We ran r2SCAN+rVV10 on WMoS2Se2 (Pm, No. 6) and found that its theoretical widest gap in the density of states around EF is 0.863 eV and its theoretical E_gap (HOMO-LUMO) is 0.863 eV. As measured, WMoS2Se2 (alloy, P63/mmc) has an optical gap of 1.74 eV (nanostructure, UV-Vis absorbance). When a CuAsN2(110) slab (I-42d, No. 122) (8.0 Å thick film) is calculated with LDA, the surface energy γ is 1.2 J m-2. We ran GGA-PBE on NbMoN2 (P3m1, No. 156) and found that its lowest optical phonon frequency at Γ (imaginary shown as negative) is 129.0 cm⁻¹. We ran GGA-PBEsol on a neutral Zn-on-Mg antisite defect in MgZnO2 (P-6m2, No. 187) (32 atoms/cell) and found that its average outward relaxation of the first-neighbor shell around the defect is 0.016 Å and its maximum atomic displacement in the host lattice is 0.040 Å. When a LaCuSbO(101) slab (P4/nmm, No. 129) (7.6 Å thick film) is calculated with revPBE, the work function Φ is 2.2 eV. When a HfZrN2(11-20) slab (P-6m2, No. 187) (9.4 Å thick film) is calculated with GGA-PBEsol, the surface energy γ is 2.8 J m-2. We ran HSE03 on Hg7Se2Te5 (Cm) (remark: doubtful: the step to a band edge, which was taken from another method's bands, may not hold here) and found that its theoretical bandgap energy is 0.0 eV. We ran GGA-PBE on a TiIrO4(100) slab (Cmmm, No. 65) (6.4 Å thick film) (remark: doubtful: it includes the strain energy of another functional's geometry) and found that its surface energy γ is 1.1 J m-2. We ran WC on I substituting for Se (site 2 of 3) in Cd2SSe (P3m1) (16.7% I) and found that its theoretical E_gap (HOMO-LUMO) is 0.000 eV. When a CdZnSe2(11-20) slab (R3m, No. 160) (4.2 Å thick film) is calculated with r²SCAN, the conduction band minimum below the vacuum level is 3.6 eV. We ran GGA-PBE on Ga substituting for Si (site 3 of 5) in SnSi5Ge6 (P3m1) (1 in 15) and found that its a-axis length is 4.031 Å, its c lattice constant is 19.89 Å, its avg. dopant–NN distance (4 neighbors) is 2.471 Å and its change in cell volume per atom is 0.224 %. When an In2GaAlP4(11-20) slab (P3m1, No. 156) (8.1 Å thick film) is calculated with PET-MAD-S 1.6+D3(BJ) (machine-learned potential), the surface energy γ is 0.8 J m-2. We ran PBE+D3(BJ) on a Sb atom occupying a Se lattice site (site 1 of 3) in Nb2Se3Te (P3m1, No. 156) (doped with 8.33% antimony and biaxially strained by +1% in the (0001) plane) and found that its density of electronic states g(E) within roughly 0.4 eV on either side of the Fermi level is 0.695 states/eV per atom. We ran GGA-PBEsol on a Ti4HgPbC2(11-20) slab (P-6m2, No. 187) (6.3 Å thick film) and found that its mean NN distance is 2.243 Å, its z_max − z_min of the slab's atomic positions is 5.259 Å and its shortest nearest-neighbor distance is 1.971 Å. When a HfTiN2(100) slab (P4/nmm, No. 129) (7.8 Å thick film) is calculated with GGA-PBE, the density of electronic states g(E) within roughly 0.2 eV on either side of the Fermi level is 0.533 states/eV per atom. When a neutral Li self-interstitial in LiO (P-62m, No. 189) (36 atoms/cell) is calculated with SCAN, the net spin magnetization integrated over the cell is 1 Bohr magnetons and the maximum local spin moment is 0.194 Bohr magnetons.